DFT results

Calculations on NiFe (Pm-3m) with vdW-DF-cx yield a total magnetic moment per atom of 1.7 Bohr magnetons per atom. Measurements on Fe0.5Ni0.5 (alloy, Fm-3m) find a saturation moment per atom of 1.69 μB (experimental value quoted from Swartzendruber et al.).

With DFT (PBEsol), we obtain for V2ZrTe4 (Cm) a total magnetic moment per atom of 0.0 Bohr magnetons per atom.

With DFT (PBEsol), we obtain for VCo2Pt (P4/mmm) a total magnetic moment per atom of 0.2 Bohr magnetons per atom.

With rMS-RPBEl, we obtain for AgRu4MoNb2 (P4/mmm) ((001) biaxial strain, ε = -1%) a mean atomic volume of 15 A^3/atom.

Calculations on CaLaFe4Ge4 (P4/mmm) with HSE06 hybrid DFT (remark: doubtful: the cell isn't fully relaxed) yield a mean atomic volume of 19 A^3/atom.

Calculations on Hg6SSeTe4 (P3m1) with r2SCAN meta-GGA yield a mean atomic volume of 33 A^3/atom.

With DFT (PBEsol), we obtain for Zn2RaP2 (P-3m1) a theoretical smallest valence-to-conduction band gap at the same k-point of 0.705 eV.

Calculations on cadmium hexafluorozirconate (R-3) with DFT (PBEsol) (remark: doubtful) yield a mean atomic volume of 19 A^3/atom.

Calculations on Cd2Al2SiGeO8F2 (C2) with DSH yield a theoretical band gap E_g of 6.3 eV.

With PET-OMat-S (machine-learned potential), we obtain for Co3Cr2 (I4/mmm) (20 GPa) a mean atomic volume of 10 A^3/atom.

With AM05, we obtain for InRe5 (Cmmm) a formation energy per atom of 0.4 eV/atom.

With optB88-vdW, we obtain for Sc2SrS3O (Cmc2_1) a theoretical band gap E_g of 0.9 eV.

Calculations on Pd2PuSi2 (I4/mmm) (+2.4% biaxial strain parallel to (110), zero out-of-plane strain) with DFT (PBEsol) (remark: doubtful) yield a strain energy E_s of 18.74 meV/atom.

Calculations on Zn2PN3 (Cmc21) (+2.4% uniaxial strain along [100], other dimensions held) with GLLB-SC yield a m_e* of 0.32 m_e.

With HSE06+D3(BJ), we obtain for β-oxygen a maximum local spin moment of 0.645 Bohr magnetons.

Calculations on UReB3 (P63/mmc) (+0.8% uniaxial strain along [11-20]) with MACE-MPA-0 (machine-learned potential) yield a lowest optical-branch frequency at the BZ center (negative for an imaginary mode) of 106.6 cm-1.